We ran r²SCAN on cubic BaSrZrSnO6 (F-43m) and found that its distance to the convex hull is 20 meV/atom, its cohesion energy is 6.02 eV per atom, its density is 6.24 g/cm^3 and its ΔE_f with SOC is -3.031 eV per atom.
We ran r2SCAN+U on cubic Rb2UTaO6 (Fm-3m) and found that its density-of-states mass of conduction electrons is 8.6 mₑ, its 300 K effective density of conduction-band states N_C is 6.4e+20 cm^-3, its separation between the lowest conduction band and the next one of the same spin is 0.00 eV, its m_dh* is 37 mₑ, its hole effective density of states (Nv) at 300 K is 5.7e+21 cm^-3 and its ΔE to next VB (same spin) is 0.72 eV.
When orthorhombic ErSi2 (erbium disilicide) (Cmcm) is calculated with r²SCAN, the Er 5d contribution to N(E_F) in states per eV per Er atom is 0.54 and the Si 3p contribution to N(E_F) in states per eV per Si atom is 0.30.
When Tl2ScIO8 (Cmmm) is calculated with r²SCAN, the distance to the convex hull is 65 meV/atom, the cohesion energy is 3.86 eV per atom, the density is 7.33 g/cm^3 and the ΔE_f with SOC is -1.157 eV per atom.
We ran r2SCAN+rVV10 on tetragonal CdZn3Se4 (P-4m2) and found that its pressure derivative of the band gap is 54.1 meV/GPa, its theoretical derivative of the band gap with respect to ln V is -3.47 eV, its theoretical volume deformation potential of the minimum direct band gap is -3.47 eV and its hydrostatic bulk modulus is 64.1 GPa.
We ran r²SCAN on FeSi2 (C2/m) and found that its free-carrier plasma energy without interband screening is 1.81 eV, its lowest unscreened intraband plasma energy over electric-field directions is 1.24 eV, its lowest plasmon energy is 21.63 eV, its solar absorptance of an opaque sample is 56 %, its visible light transmission (VLT) through a 10 nm film is 22 % and its hyperbolic bandwidth is 0.00 eV.
When monoclinic NbRh (P2/m) is calculated with r²SCAN, the compression modulus is 231 GPa.
We ran r²SCAN on tetragonal BaCrO4 (barium chromate) (I41/a) and found that its r2SCAN band gap without spin-orbit coupling is 2.94 eV. In experiments on BaCrO4 (Pnma), the band gap is 2.63 eV (powder, UV-visible diffuse reflectance).